crystal, symmetry, measured, theory, volume per atom [A^3/atom]
TaS5, P21/m, -, r²SCAN+rVV10, 21
AgMgGaF6, P-31c, -, DFT-r2SCAN, 13
Pt5P2, C2/c, -, DFT-r2SCAN, 15
Sr4GaRuO8, Cmmm, -, DFT-r2SCAN, 14
BaRhF6 (barium hexafluororhodate(IV)), R-3, -, DFT-r2SCAN, 14
SrNb2O6, P-31m, SrNb2O6 (P21/c): volume 13.18 Å³/atom (diffraction), DFT-r2SCAN, 14
RbVO3 (rubidium metavanadate), Pbcm, volume 17.18 Å³/atom (diffraction), DFT-r2SCAN, 17
SrGd2Al2O7, I4/mmm, -, DFT-r2SCAN, 11
SnTaF7, P21/m, -, DFT-r2SCAN, 14
La2SiO4(CO3), P-1, -, DFT-r2SCAN, 13
Sr3DyRhO6, R-3c, -, DFT-r2SCAN, 14
Bi6SiTe10, R-3m, -, r²SCAN+rVV10, 34